Simulation summary

crystal; symmetry; functional; volume [Å³ per atom]; expt.
palladium boride Pd3B2; #167; MS-B86bl; 12; -
GeS; #160; PBEsol; 19; GeS (Pnma): volume 20.48 Å³/atom (diffraction)
MgPdAg4Au2 intermetallic; #69; r²SCAN; 17; -
Mg4In5Ga intermetallic; #123; PBEsol; 22; -